spinel cobalt rhodite / PBE / largest spin moment on one atom 2.264 μB; vs experimental value: ordered moment 3.11 μB (for Co, at 4 K, by neutron diffraction, on a powder)